Task: estimate the DFT (r2SCAN) result for CoNi2RuSi4 (Pm) (at 6 GPa).
Answer: lattice constant a 5.361 Å, lattice constant b 2.957 Å, lattice constant c 5.996 Å, density 6.807 g/cm³, mean distance to the nearest neighbour 2.287 Å and mean distance from the Ni site to its 10 nearest neighbours 2.509 Å

Q: What does DFT-PBE give for ReSTe (P$\bar{6}$m2) (P = 6 GPa)?
A: The magnetic moment is 0.1 μB/atom.

Q: What does LAK give for EuGa$_4$ (I4/mmm) (biaxially strained by +4.5% in the (001) plane) (remark: doubtful)?
A: The density of states within about 0.2 eV of the Fermi level is 0.366 states/eV per atom and the spin polarisation near the Fermi level is 22.25 %.

Q: What does RPBE give for Mo2SbS2 (P21/m) (-1% biaxial strain in the (001) plane)?
A: The density of states within about 0.2 eV of the Fermi level is 0.330 states/eV per atom.

Q: What does DFT-PBEsol give for lanthanum orthotantalate (P$\bar{4}$m2) (P = 4 GPa)?
A: The theoretical smallest direct gap is 2.385 eV.

Task: estimate the DFT-PBEsol result for PtNi$_2$ (Immm) (-3% axial strain in the [100] direction).
Answer: density of states within about 0.2 eV of the Fermi level 1.507 states/eV per atom, mean Fermi velocity 2.739 10⁵ m/s, spin polarisation near the Fermi level -67.95 %, largest spin moment on one atom 0.703 μB, energy relative to the unstrained cell 11.97 meV/atom and uniaxial stress, positive in tension -11.10 GPa

Task: estimate the DFT-PBE result for a sheet of MoSnS4.
Answer: work function 5.8 eV

Q: What does DFT (LDA) give for AgAuNi$_4$Sn$_4$ (Pm) (+1.2% axial strain in the [010] direction)?
A: The longest distance from Ni to its first shell of neighbours is 2.800 Å and the mean transverse strain is -0.423 %.

Q: What does DFT-PBE give for TiNbN2 (P4/mmm) (-0.8% uniaxial strain along [001])?
A: The volume is 10 Å³/atom.

Task: estimate the DFT-PBE result for BaCuF$_4$ (Cmc2$_1$).
Answer: volume 15 Å³/atom
Experimentally, BaCuF4 (Cmc21) has a volume of 14.46 Å³/atom (diffraction).

Q: What does DFT (r2SCAN) give for gallium monophosphide (R$\bar{3}$m) (biaxially strained by +1.2% in the (0001) plane)?
A: The volume is 21 Å³/atom.
In the lab, unstrained GaP (F-43m) shows a volume of 20.24 Å³/atom (diffraction).

Q: What does PBE0@PBE give for ReO3-type tungstia (-1.5% axial strain in the [111] direction)?
A: The theoretical smallest direct gap is 3.717 eV.
Experiment gives unstrained WO3 (P21/c) a smallest direct gap of 3.5 eV (direct optical gap, photoelectrochemical).

Task: estimate the rev-vdW-DF2 result for chromium diselenide (P6$_3$/mmc) (biaxially strained by -1% in the (0001) plane).
Answer: energy relative to the unstrained cell 2.526 meV/atom and mean in-plane stress, positive in tension -2.119 GPa

Q: What does PBE0 give for ordered Mg$_{0.5}$Zn$_{0.5}$O (Pmc2$_1$)?
A: The theoretical band gap is 4.4 eV.
Measurements on Mg0.5Zn0.5O (alloy) find a band gap of 4.5 eV (film).

Q: What does PBE+D3(BJ) give for ZrPtS$_4$ (P3m1) (remark: doubtful)?
A: The static dielectric constant is 28.

Q: What does RPBE+D3 give for simple hexagonal elemental tin?
A: The density of states within about 0.2 eV of the Fermi level is 0.515 states/eV per atom and the mean Fermi velocity is 13.79 10⁵ m/s.

Task: estimate the DFT (LDA) result for caesium magnesium chloride (R$\bar{3}$m).
Answer: hole mass (harmonic mean over directions) 1.415 m_e

Task: estimate the DFT-PBEsol result for CoPd$_2$NiGe$_4$ (Pm) (biaxially strained by -1.5% in the (001) plane).
Answer: density of states within about 0.2 eV of the Fermi level 0.305 states/eV per atom, energy relative to the unstrained cell 4.714 meV/atom and mean in-plane stress, positive in tension -3.526 GPa

Task: estimate the DFT-PBE result for Li$_8$HfO$_6$ (R$\bar{3}$) (+2% axial strain in the [0001] direction).
Answer: lattice constant a 5.468 Å, lattice constant c 15.79 Å, density 4.021 g/cm³, mean distance to the nearest neighbour 1.944 Å, shortest distance from Li to its first shell of neighbours 1.897 Å and longest distance from Li to its first shell of neighbours 2.143 Å

Task: estimate the PET-OMAD-S (machine-learned potential) result for Li$_7$BiO$_6$ (R3).
Answer: bulk modulus 82 GPa

Task: estimate the PBE+D3 result for Ga4Se3S (P3m1).
Answer: lowest optical phonon at the zone centre (negative if imaginary) 18.24 cm⁻¹

Q: What does DFT-PBE give for SrCaCu2O4 (P4/mmm)?
A: The density of states within about 0.2 eV of the Fermi level is 0.186 states/eV per atom.

Q: What does MS2 give for B2 VMn (remark: without LO-TO splitting)?
A: The highest zone-center phonon is 320 cm-1.

Q: What does rVV10 give for rock-salt TiC (Fm-3m)?
A: The density of states within about 0.2 eV of the Fermi level is 0.152 states/eV per atom, the mean Fermi velocity is 5.595 10⁵ m/s, the shear modulus (Hill average) is 174.3 GPa, the Young's modulus (Hill average) is 423.2 GPa, the elastic constant C11 is 500.2 GPa and the elastic constant C12 is 119.8 GPa.
Measurements on it find a shear modulus of 184 GPa, a Young's modulus of 451 GPa (NaCl type, 298 K), a C11 of 512 GPa (single crystal) and a C12 of 113 GPa (cubic, single crystal, 298 K).

Q: What does PBEsol+D3(BJ) give for Cs$_6$ZnSnS$_6$ (Cm)?
A: The electron effective mass is 0.42 m_e.

Q: What does HSE06@PBE give for KGaGeO$_4$ (P6$_3$)?
A: The theoretical band gap is 5.0 eV.

Task: estimate the DFT (LDA) result for YPt5 (P6/mmm).
Answer: theoretical band gap 0.0 eV

Task: estimate the optB88-vdW result for Hf$_3$NbO$_8$ (Pmm2) (-0.75% axial strain in the [001] direction) (remark: doubtful).
Answer: density of states within about 0.4 eV of the Fermi level 0.304 states/eV per atom

Q: What does DFT-PBE give for ordered CuGa$_{1.5}$Al$_{1.5}$ (P$\bar{4}$m2) (P = 10 GPa)?
A: The density of states within about 0.2 eV of the Fermi level is 0.313 states/eV per atom.

Task: estimate the DFT-PBE result for WCo7 (Pmm2).
Answer: density of states within about 0.2 eV of the Fermi level 1.055 states/eV per atom, spin polarisation near the Fermi level -35.41 % and largest spin moment on one atom 1.646 μB

Q: What does DFT (LDA) give for elemental silicon (remark: without LO-TO splitting)?
A: The highest zone-center phonon is 512 cm-1.
In experiments on Si (Fd-3m), the highest zone-centre phonon is 520.9 cm⁻¹ (Raman).

Q: What does CHGNet 0.3.0 (machine-learned potential) give for Ga5P3As2 (R3m) (+0.5% uniaxial strain along [0001])?
A: The volume is 22 Å³/atom.